Simulation summary

PET-MAD-S 1.6 (machine-learned potential) predicts that tetragonal NaCuSe [#129] has a volume of 19 Å3/atom. As measured, it has a volume of 19.11 Å³/atom (diffraction).

PBE gives rhombohedral ordered Sn0.75Ge0.25O2 [#148] a lattice parameter along the a axis of 7.103 Å, a cell length c of 8.972 Å, a mass density of 7.076 g cm⁻³ and a mean nearest-neighbour distance of 1.998 Å.

PBE predicts that monoclinic Cd6SSe2Te3 [#5] has an average distance from the Cd site to its 6 nearest neighbors of 2.988 Å.

PBEsol gives orthorhombic CoNi2Pd [#65] a net spin moment of 0.9 μ_B/atom.

PBEsol predicts that orthorhombic CdAgPO4 [#63] (-0.5% biaxial strain in the (001) plane) has a lattice parameter along the a axis of 5.540 Å, a b-axis length of 8.998 Å, a cell length c of 6.912 Å, a mass density of 6.077 g cm⁻³, a mean nearest-neighbour distance of 1.757 Å and a distance from phosphorus to the closest atom in its first coordination shell of 1.540 Å.

r2SCAN+D3(BJ) gives monoclinic antimony(III) selenide [#12] a calculated direct band gap of 0.376 eV. In experiments on Sb2Se3 (phase not stated), the smallest direct gap is 1.17 eV (polycrystal, stoichiometric).

PBEsol predicts that HfTiO4 [C2/m] (-1.5% uniaxial strain along [010]) has a me* of 0.80 m_0.

PBE+D3(BJ) predicts that BaS2 [Cmce] has a volume of 30 Å3/atom. Experimentally, BaS2 (C2/c) has a volume of 29.04 Å³/atom (diffraction).